DFT results

| Formula | Space group | Case | observed | Theory | Remark | Calculated band gap [eV] |
|---|---|---|---|---|---|---|
| Ag2CdGeCl6 | R3 | - | - | LDA | - | 2.3 |
| CsKYInCl6 | R3, No. 146 | - | - | optB88-vdW | - | 3.4 |
| GaNbO4 | Cmcm, No. 63 | with the lattice vectors of LuNbO4 | - | HISS | - | 5.4 |
| Al2ScZn | F-43m, No. 216 | - | - | HSE06 | - | 0.0 |
| MgZnCuInS4 | I-4, No. 82 | +4.5% shear deformation between [001] and [110] | - | HSE06 | - | 2.2 |
| AlP | P42/mnm, No. 136 | +1.5% isotropic strain within the (100) plane | unstrained AlP (F-43m): band gap = 2.45 eV (300 K) | HSE06 | - | 2.4 |
| CsSrAs | P4/nmm, No. 129 | - | - | HSE06 | - | 1.6 |
| CsRbScInO4 | P2/m, No. 10 | - | - | DD-RSH-CAM | - | 5.6 |
| TaW3Nb2 | Cmm2, No. 35 | - | - | HISS | - | 0.0 |
| NaZnSeH | R-3m, No. 166 | - | - | optB86b-vdW | - | 2.1 |
| Ca2SnO4 | Pbam, No. 55 | - | band gap = 5.05 eV | HSE06 | - | 4.5 |
| Ti3Ge | Cmcm | - | - | optB88-vdW | - | 0.0 |
| Mo2IrSi3 | P4/mmm | - | - | HSE06 | - | 0.0 |
| Rb3K3Hg3Te2Se | Imm2, No. 44 | at a pressure of 2 GPa | - | TASK | - | 3.3 |
| NaICl2 | C2/c, No. 15 | - | - | PBE0 | - | 3.5 |
| KRbAl2Se4 | Pm, No. 6 | with the lattice vectors of KRbAl2S4 | - | GW (G0W0@HSE06) | - | 4.7 |
| Cd4SnTe5 | Imm2 | - | - | BEEF-vdW | - | 1.0 |
| Co2NiAl2 | R3m, No. 160 | - | - | WC | - | 0.0 |
| zircon-type LuVO4 | - | at a pressure of 6 GPa | LuVO4 (I41/amd) at ambient pressure: band gap = 3.87 eV (luminescence excitation spectra) | PBE0+SOC | - | 5.3 |
| YPdIn | P-62m | - | - | r2SCAN+D3(BJ) | - | 0.0 |
| Li5NBr2 | Immm, No. 71 | - | - | HSE06 | - | 3.4 |
| ZrTiNi | P4/nmm | - | - | HSE06 | - | 0.0 |
| CoFe7 | Fm-3m | - | - | r2SCAN | - | 0.0 |
| Ba2Ga3Sn | Pmm2, No. 25 | - | - | HSE06 | - | 0.0 |
| In3AlAs2Sb2 | Pmm2 | +3% uniaxial strain along [010] | - | r2SCAN0 | - | 1.3 |
| Sr3CdS4 | Pm-3m, No. 221 | - | - | LDA | - | 0.0 |
| ordered Ga0.25In0.75N | Pmn21, No. 31 | - | - | PBEsol+D3 | doubtful: the gap is so narrow that the bands may be crossed or inverted | 0.1 |
| V4Cr2N3 | C2, No. 5 | with the lattice vectors of Nb2V4N3 | - | PBEsol | - | 0.0 |
| ordered Cs0.5Rb0.5H | R3m, No. 160 | - | - | HSE06 | - | 3.6 |
| BePb3S3Se | R3m, No. 160 | - | - | HSE06 | - | 0.0 |
| Ta2WCN2 | Pm, No. 6 | - | - | MS-PBEl | - | 0.0 |
| MnIr2 | Cmmm, No. 65 | - | - | r2SCAN+rVV10 | - | 0.0 |